Crystal & Symmetry & System & Theory & Calculated minimum direct band gap [eV] & experiment \\
\hline
ordered Mg0.5Zn0.5O(11-20) surface & P3m1 & film 6.6 angstroms in thickness & DFT-PBE & 2.220 & Mg0.5Zn0.5O (alloy, P63mc): band gap = 4.5 eV (film) \\